- Hf₂Ta₃ (space group C2/m, no. 12): LDA cell parameter a 13.83 Å, unit-cell parameter b 4.629 Å, lattice constant c 2.904 Å, mass per unit volume 16.11 g/cm3, average nearest-neighbor distance 2.817 Å, ∠(a, c) of the conventional cell 94.14 °
- L12 MnPt3 (space group Pm-3m), neutral Pt vacancy, 32-atom cell, Mn-rich: PBE E_f 1.32 eV
- ordered Sn₀.₂₅Ge₀.₂₅Si₀.₅O₂ (space group P1, no. 1): PBEsol (remark: doubtful) cell parameter a 4.998 Å, average nearest-neighbor distance around Ge (CN = 4) 1.767 Å
- antimony selenide (Sb₂Se₃), neutral Sb monovacancy (6-fold site) in a sheet, 30-atom supercell: PBE vertical distance between the top and bottom atoms 5.801 Å, average outward displacement of the defect's nearest neighbors 0.042 Å, max. displacement of host atoms 0.266 Å
- NiCu₂ (space group Immm, no. 71): PBEsol mean Fermi velocity ⟨vF⟩ 4.773 10⁵ m/s
- YScN2 (space group P4/mmm), (110) surface, 11.8 Å film: PBE E_surf 0.91 J/m2
- TaWS₄ (space group Cm, no. 8), ultrathin sheet, 3 monolayers: PBE+D3(BJ) electron work function 5.85 eV
- β-V2O5 (space group P21/m): HSEsol calculated band gap Eg 2.84 eV; vs expt.: V2O5 (Pmmn): optical gap = 2.31 eV (powder, diffuse reflectance)